Computed values

Q: What does revPBE give for LiCa3OsO6 in R-3c?
A: The lattice constant a is 9.432 Å and the lattice constant c is 10.932 Å.
In the lab, LiCa3OsO6 (R-3c) shows a = 9.274, c = 10.78 Å (290 K, diffraction).

Q: What does rVV10 give for corundum-type Mg4Ta2O9?
A: The lattice constant a is 5.211 Å and the lattice constant c is 14.195 Å.
In the lab, it shows a = 5.161, c = 14.043 Å.

Task: estimate the rVV10 result for ErAu2 in I4/mmm.
Answer: lattice constant a 3.743 Å and lattice constant c 9.104 Å
In the lab, it shows a = 3.665, c = 8.932 Å (CaC2 type).

Task: estimate the MS2 result for LuSi in Cmcm.
Answer: lattice constant a 4.140 Å, lattice constant b 10.185 Å and lattice constant c 3.720 Å
In experiments on LuSi (Cmcm), a = 4.15, c = 3.75 Å (on the paper's own axes).

Task: estimate the r2SCAN-L result for alpha-germanium monosulfide.
Answer: lattice constant a 10.920 Å, lattice constant b 3.592 Å and lattice constant c 4.564 Å
Experimentally, GeS (Pnma) has a = 10.494, b = 3.642, c = 4.305 Å (orthorhombic layered, single crystal, 300 K, single-crystal XRD, on the paper's own axes).

Task: estimate the DFT-LDA result for tetragonal dimanganese antimonide in P4/nmm.
Answer: lattice constant a 3.833 Å and lattice constant c 5.848 Å
Experiment gives it a = 4.09, c = 6.57 Å (C38 type).

Task: estimate the r2SCAN0 result for anosovite-type tantalum(V) nitride.
Answer: lattice constant a 3.852 Å, lattice constant b 10.224 Å and lattice constant c 10.258 Å
When it is measured, a = 3.886, b = 10.212, c = 10.262 Å (diffraction, on the paper's own axes).

Q: What does optB88-vdW give for K4Ge(P2S6)2 in C2/c?
A: The lattice constant a is 11.990 Å, the lattice constant b is 7.765 Å, the lattice constant c is 23.340 Å and the cell angle β is 99.55 degrees.

Q: What does LAK give for Li2MoO3(TeO3) in P2_1/c?
A: The lattice constant a is 5.427 Å, the lattice constant b is 13.254 Å, the lattice constant c is 8.451 Å and the cell angle β is 124.33 degrees.

Q: What does r2SCAN meta-GGA give for antifluorite beryllium carbide?
A: The lattice constant a is 4.321 Å.
As measured, it has a = 4.339 Å (cubic).

Q: What does revTPSS give for gamma titanium aluminide?
A: The lattice constant a is 2.803 Å and the lattice constant c is 4.046 Å.
When TiAl (tetragonal P4/mmm) is measured, a = 2.831, c = 4.067 Å (phase in multiphase Ta-doped Ti-Al alloy, XRD Rietveld refinement).

Q: What does vdW-DF-cx give for B2 YRh in Pm-3m?
A: The lattice constant a is 3.381 Å.
As measured, it has a = 3.41 Å (CsCl type, 298 K).